At the SevenNet-l3i5 (machine-learned potential) level, Hf2Zr3Se10 (C2/m, #12) (remark: doubtful: it relaxed to a cell whose proportions differ from the given one's by over 8%; without LO-TO splitting) shows an ω_max(Γ) of 211 cm-1.

According to SevenNet-0 (machine-learned potential), AlGaN2 (P3m1, #156) (remark: without LO-TO splitting) has an ω_max(Γ) of 660 cm-1.

According to CHGNet 0.3.0 (machine-learned potential), NaO4I (I4_1/a, #88) (uniaxial ε_[110] = +2.4%, ε⊥ = 0) (remark: without LO-TO splitting) has an ω_max(Γ) of 751 cm-1. Experimentally, unstrained NaO4I (I41/a) has a highest zone-centre phonon of 847.3 cm⁻¹ (powder, 293 K, Raman).

At the PET-MAD-S 1.6 (machine-learned potential) level, NaAsSeTe (R3m) (remark: without LO-TO splitting) shows an ω_max(Γ) of 220 cm-1.

According to MACE-MPA-0 (machine-learned potential), HfGeSi2O8 (I-4m2, #119) (remark: without LO-TO splitting) has an ω_max(Γ) of 1053 cm-1.

At the PBE level, Si (I-43m, #217) (+2.4% uniaxial strain parallel to [001]) (remark: without LO-TO splitting) shows an ω_max(Γ) of 503 cm-1. As measured, unstrained Si (Fd-3m) has a highest zone-centre phonon of 521 cm⁻¹ (at room temperature, by Raman spectroscopy).

According to PET-MAD-S 1.6+D3(BJ) (machine-learned potential), In3Al4P5As2 (Cm, #8) (remark: without LO-TO splitting) has an ω_max(Γ) of 441 cm-1.

At the PBEsol level, BiSc2F9 (Cmmm, #65) (remark: without LO-TO splitting) shows an ω_max(Γ) of 601 cm-1.